{"compound": "MgCd2Se3", "space_group": "No. 164", "method": "r2SCAN", "elastic stiffness c33 [GPa]": 117.3, "elastic stiffness c44 [GPa]": 36.00, "isotropic Poisson ratio (VRH)": 0.275, "speed of sound (longitudinal, polycrystalline) [km/s]": 4.408, "polycrystalline shear wave velocity [km/s]": 2.456, "Debye characteristic temperature from elastic data [K]": 289.5}
{"compound": "Sc2AgAl", "space_group": "No. 123", "method": "vdW-DF2", "density of states within about 0.2 eV of the Fermi energy [states/eV per atom]": 0.810, "average v_F [10⁵ m/s]": 2.914}
{"compound": "KNa2Sc3Se6", "space_group": "No. 8", "method": "r2SCAN", "ε(0)": 15}
{"compound": "Mg2SiO4", "space_group": "No. 36", "method": "r2SCAN", "formation enthalpy [eV/atom]": -2.9, "experiment": "Mg2SiO4 (Pnma): formation enthalpy -2177 kJ/mol (298 K, Kubaschewski's thermochemical tables)"}
{"compound": "Rh2CuSn", "space_group": "No. 123", "method": "PBEsol", "mean ρ_0 × λ over crystal directions [10⁻¹⁶ Ω m²]": 17.13, "basal-plane resistivity scaling figure of merit (ρ_0λ) [10⁻¹⁶ Ω m²]": 17.42, "ρλ along the c-axis [10⁻¹⁶ Ω m²]": 16.58, "isotropic Poisson ratio (VRH)": 0.353, "speed of sound (longitudinal, polycrystalline) [km/s]": 5.089, "polycrystalline shear wave velocity [km/s]": 2.424}
{"compound": "lithium niobate-type MgTiO3", "system": "+1% uniaxial deformation along [11-20]", "method": "LDA", "volume per atom [Å3/atom]": 10, "experiment": "unstrained MgTiO3 (R-3): volume 10.25 Å³/atom (diffraction)"}
{"compound": "CaIrSn", "space_group": "No. 129", "system": "pressurized to 6 GPa", "method": "HSE06", "minimum optical phonon frequency ω_min at the Γ point (imaginary modes negative) [cm⁻¹]": 98.84}
{"compound": "BaSrSn2Se4", "space_group": "P2/m", "method": "WC", "formation enthalpy [eV/atom]": -1.3}
{"compound": "KVOBr3Cl", "space_group": "P1", "method": "TM", "remark": "doubtful: it includes the strain energy of another functional's geometry", "formation enthalpy [eV/atom]": -1.6}
{"compound": "Rb2PdF2Br2", "space_group": "No. 25", "method": "RS-DDH", "calculated bandgap energy [eV]": 4.4}
{"compound": "Ca3AlO", "space_group": "Pm-3m", "system": "+0.5% uniaxial strain along [110]", "method": "r2SCAN", "remark": "doubtful: the k-mesh, or the interpolation on it, may be too coarse", "volume per atom [Å3/atom]": 23}
{"compound": "MgO", "space_group": "Cmc21", "method": "HSE06", "calculated bandgap energy [eV]": 5.2, "experiment": "MgO (rock-salt, Fm-3m): band gap 7.8 eV (approximate)"}